Calculated properties

| compound | symmetry | case | theory | remark | volume [Å³ per atom] | measured |
|---|---|---|---|---|---|---|
| YNbO4 | P21/c | - | PET-OMAD-S (machine-learned potential) | - | 13.0 | YNbO4 (C2/c): volume = 12.22 Å³/atom (diffraction) |
| Sr$_2$ZnN$_2$ | #139 | (001) plane strained biaxially by +1% | DFT-PBE | - | 19.7 | unstrained Sr2ZnN2 (I4/mmm): volume = 19.24 Å³/atom (diffraction) |
| GaAl$_3$P$_2$As$_2$ | #6 | (001) plane strained biaxially by -1% | DFT-PBE | - | 21.9 | - |
| GeSSe | #1 | - | SevenNet-0 (machine-learned potential) | doubtful: it relaxed to a cell whose proportions differ from the given one's by over 8% | 27.4 | - |
| thortveitite-type Cd$_2$As$_2$O$_7$ | #12 | - | DFT-PBE | - | 14.5 | volume = 13.55 Å³/atom (293 K, diffraction) |
| GeSc2Se2Te2 | I-4m2 | +1% biaxial strain in the (001) plane | DFT-r2SCAN | - | 26.7 | - |
| ScYAl$_2$O$_6$ | #123 | - | DFT (LDA) | - | 9.5 | - |
| CaCdSn | #189 | - | DFT-PBE | - | 27.1 | - |
| Sr2HfTiO6 | Amm2 | - | DFT-r2SCAN | - | 13.1 | - |
| GaAlAs2 | P3m1 | +1.2% biaxial strain in the (0001) plane | DFT-r2SCAN | - | 23.3 | - |
| WTiSi$_2$ | #26 | -2% strain applied along the [001] axis | DFT-PBEsol | - | 14.1 | - |
| Ag2V3S6Te | P-62m | +2.4% uniaxial strain along [1-100] | DFT-PBEsol | - | 17.2 | unstrained Ag2V3S6Te (P-62m): volume = 17.74 Å³/atom (293 K, diffraction) |